{"formula": "wurtzite ZnS", "case": "-0.75% biaxial strain in the (10-10) plane", "xc": "PBEsol+D3", "calculated minimum direct band gap [eV]": 2.298, "expt.": "unstrained ZnS (2H, P63mc): band gap 3.91 eV (2 K, gap at Gamma)"}
{"formula": "orthorhombic AgTlS", "sg": "Pnma", "xc": "r2SCAN+SOC", "average electron effective mass [m_0]": 0.34}
{"formula": "In4Ga3P5As2", "sg": "R3m", "xc": "GFN1-xTB (tight binding)", "volume per atom [Å3/atom]": 25}
{"formula": "γ′-Ni3Al", "sg": "Pm-3m", "xc": "DFT (PBEsol)", "total magnetic moment per atom [Bohr magnetons per atom]": 0.2, "expt.": "saturation moment per atom 0.0563 μB (magnetization measurement)"}
{"formula": "rhombohedral Ag3CuCl2Br2", "sg": "R-3m", "xc": "DFT-LDA", "bulk modulus B_0 [GPa]": 75}
{"formula": "orthorhombic CsAgCl2", "sg": "Cmcm", "xc": "PET-OMat-S (machine-learned potential)", "volume per atom [Å3/atom]": 32, "expt.": "volume 29.84 Å³/atom (diffraction)"}
{"formula": "tetragonal Mg2Co3Fe3C2", "sg": "P-4m2", "xc": "MACE-MPA-0 (machine-learned potential)", "ΔH_f [eV/atom]": 0.0}
{"formula": "MgZnO2", "sg": "R3m", "xc": "DFT (PBEsol)", "remark": "doubtful", "directionally averaged hole effective mass (harmonic mean) [m_0]": 0.703}
{"formula": "orthorhombic Mg5Cd3S8", "sg": "P222", "case": "+1% uniaxial strain along [100]", "xc": "r2SCAN meta-GGA", "calculated minimum direct band gap [eV]": 2.965}
{"formula": "L21 MnCo2Ge", "case": "on the lattice of MnCo2Si", "xc": "r2SCAN meta-GGA", "electronic DOS in a window of about ±0.2 eV centered on the Fermi energy [states/eV per atom]": 0.272, "average Fermi velocity [10⁵ m/s]": 5.986, "spin polarization near the Fermi level [%]": 93.25, "maximum atom-resolved spin moment [μB]": 3.156, "expt.": "unstrained MnCo2Ge (Fm-3m): ordered moment 3.61 μB (for Mn, spin moment, neutron scattering)"}
{"formula": "tetragonal Li3AgCl3Br", "sg": "I4mm", "case": "+1% uniaxial strain along [110]", "xc": "PBE+D3", "energy relative to the unstrained structure [meV per atom]": 0.228, "uniaxial tensile stress (negative in compression) [GPa]": 0.388}
{"formula": "cubic RhAl", "sg": "Pm-3m", "case": "on the lattice of RhIn", "xc": "DFT (PBEsol)", "bulk modulus B_0 [GPa]": 67}